Simulation summary

WC gives SiC2N4 (space group Pn-3m) (+3% biaxial strain in the (001) plane) a calculated smallest direct gap of 3.947 eV.
DFT (r2SCAN) predicts that Al5N3As2 (space group R3m) has a calculated bandgap energy of 0.00 eV.
DFT (PBEsol) gives NbWMoCo5 (space group Amm2) a bulk modulus of 269 GPa.
DFT (r2SCAN) gives Al₂Ni (space group I4/mcm) an electronic density of states near the Fermi level (within about 0.4 eV) of 0.366 states/eV per atom.
DFT (r2SCAN) predicts that CsPbH (space group P2₁/m) has a min. optical phonon freq. at Γ (imag. as negative) of 44.01 1/cm.
PBEsol+DMFT predicts that RuNi₃Cu₄ (space group P4̄m2) has a maximum dynamically screened moment of a d shell in the paramagnetic state of 0.557 Bohr magnetons, a largest unscreened (instantaneous) d-shell local moment of 1.558 Bohr magnetons and a mass enhancement factor of 1.649.
HSE12 gives Cu₃PS₄ (space group I4̄2m) a calculated bandgap energy of 2.57 eV.
OFR2 predicts that Li₇Mn₅O₁₂ (space group P2/m) (-1% biaxial strain in the (100) plane) has an electronic density of states near the Fermi level (within about 0.4 eV) of 0.226 states/eV per atom, a spin polarisation near the Fermi level of -99.34 % and a highest spin moment of any atom of 2.312 Bohr magnetons.
When AlFe0.5Ni0.5 (alloy, Pm-3m) is measured, the formation enthalpy is -89 kJ/mol, or -0.4612 eV/atom (high-temperature direct synthesis calorimetry). r2SCAN-L gives FeNiAl2 (space group P4/mmm) a ΔE_f of -0.51 eV atom⁻¹.
r2SCAN+SOC gives Lu₂AsTe (space group P6̄m2) an electronic density of states near the Fermi level (within about 0.4 eV) of 0.384 states/eV per atom.
DFT (PBEsol) gives Li₂MoSe₄ (space group Fd3̄m) an electron effective mass m* of 0.33 mₑ.
SCAN+rVV10 predicts that Sn2GePb (space group P-6m2) has an electronic density of states near the Fermi level (within about 0.2 eV) of 0.174 states/eV per atom.
PET-OMAD-S (machine-learned potential) gives Ti5Al3 (space group Cmmm) a bulk modulus of 104 GPa.
r2SCAN+D3(BJ) predicts that HgCl₂ (space group Cmc2₁) (on the lattice of HgBr2) (remark: doubtful) has a harmonic mean of the directional hole effective masses of 1.587 mₑ.
HSE06+D3(BJ) gives C₅H₈N₄O₄ (space group Cc) (at 6 GPa) an electron effective mass m* of 3.25 mₑ.
DFT (PBEsol) gives RuPt₂Ni₂Ga₅ (space group P4mm) (at 4 GPa) an electronic density of states near the Fermi level (within about 0.2 eV) of 0.411 states/eV per atom.
PET-OMat-S (machine-learned potential) predicts that Ba₂SbSiAs (space group P2₁/m) (remark: without LO-TO splitting) has a top zone-centre optical mode of 356 1/cm.
r2SCAN+rVV10 gives NiIr2Se4 (space group C2/m) an electronic density of states near the Fermi level (within about 0.2 eV) of 0.717 states/eV per atom.
DFT (PBEsol) gives Co4PdCu (space group P-6) (+1.6% uniaxial strain along [11-20], other dimensions held) an electronic density of states near the Fermi level (within about 0.2 eV) of 0.933 states/eV per atom, a spin polarisation near the Fermi level of -68.90 %, a highest spin moment of any atom of 1.785 Bohr magnetons, a ΔE vs. the undeformed cell of 2.889 meV atom⁻¹ and an axial stress under uniaxial loading (tensile positive) of 5.003 GPa.
DFT (PBEsol) predicts that Lu₂S₂Te (space group Immm) has an isotropic aggregate V_S of 2.062 km s⁻¹ and an elastic Debye temperature θ_D of 227.2 K.
DFT-LDA predicts that Ni₅B₂ (space group Cmmm) (no spin) has a calculated bandgap energy of 0.00 eV.
PET-OMat-S (machine-learned potential) gives Mn₈Sn (space group I4/mmm) (+2% uniaxial strain along [001], other dimensions held) a ΔE vs. the undeformed cell of 3.566 meV atom⁻¹ and an axial stress under uniaxial loading (tensile positive) of 4.534 GPa.
DFT (r2SCAN) predicts that Ge5Se7 (space group C2/m) (+3% uniaxial strain along [100], other dimensions held) (remark: doubtful) has an electronic density of states near the Fermi level (within about 0.4 eV) of 0.249 states/eV per atom.
hybrid DFT (HSE06) gives zinc-blende CdS (+3% uniaxial strain along [110], other dimensions held) an average nearest-neighbor distance of 2.568 Å, a shortest S–neighbor distance in the first coordination shell of 2.568 Å and a maximum first-shell S–neighbour separation r_max of 2.581 Å.